Calculations on monoclinic MgCd₂HgTe₄ (space group Pm) (pressure: 4 GPa) with PBE0 (remark: without LO-TO splitting) yield a highest optical phonon frequency at Γ of 282 1/cm.
Calculations on FrRbAg2Te2 (space group P-3m1) (+1.12% shear strain between [11-20] and [1-100]) with PET-MAD-S 1.6 (machine-learned potential) (remark: without LO-TO splitting) yield a highest optical phonon frequency at Γ of 126 1/cm.
With DFT-HSE06, we obtain for rhombohedral RuPt₄ (space group R-3m) (remark: without LO-TO splitting) a highest optical phonon frequency at Γ of 231 1/cm.
With DFT-HSE06, we obtain for orthorhombic LuPd (space group Cmcm) (remark: without LO-TO splitting) a highest optical phonon frequency at Γ of 144 1/cm.
With MACE-MPA-0 (machine-learned potential), we obtain for cubic Ni₃PdIn₈ (space group Pm-3m) (remark: without LO-TO splitting) a highest optical phonon frequency at Γ of 168 1/cm.
Calculations on trigonal In₂SnSTe₂ (space group P3m1) (same cell size and shape as In₂GeSTe₂) with DFT-r2SCAN (remark: without LO-TO splitting) yield a highest optical phonon frequency at Γ of 166 1/cm.
With DFT-HSE06, we obtain for monoclinic Mg₃Zn₂O₅ (space group C2/m) ((010) in-plane biaxial strain of +1.5%) (remark: without LO-TO splitting) a highest optical phonon frequency at Γ of 563 1/cm.
Calculations on rhombohedral AgCNS (space group R3m) (+1% [1-100] uniaxial strain) with DFT-r2SCAN (remark: without LO-TO splitting) yield a highest optical phonon frequency at Γ of 2204 1/cm. Experimentally, unstrained AgCNS (C2/c) has a highest zone-centre phonon of 2150 cm⁻¹ (powder, Raman).
Calculations on trigonal Rb₂LiAlF₆ (space group P-3m1) ((11-20) in-plane biaxial strain of -1%) with DFT-HSE06 (remark: without LO-TO splitting) yield a highest optical phonon frequency at Γ of 702 1/cm.
With DFT-PBEsol, we obtain for orthorhombic Cu₃Al (space group Imm2) (same cell size and shape as Ag₃Al) (remark: without LO-TO splitting) a highest optical phonon frequency at Γ of 140 1/cm.
With DFT-r2SCAN, we obtain for AlVO4 (space group F-43m) (remark: without LO-TO splitting) a highest optical phonon frequency at Γ of 1055 1/cm.
With DFT-r2SCAN, we obtain for monoclinic InAu₂Bi (space group Pm) (pressure: 8 GPa) (remark: without LO-TO splitting) a highest optical phonon frequency at Γ of 141 1/cm.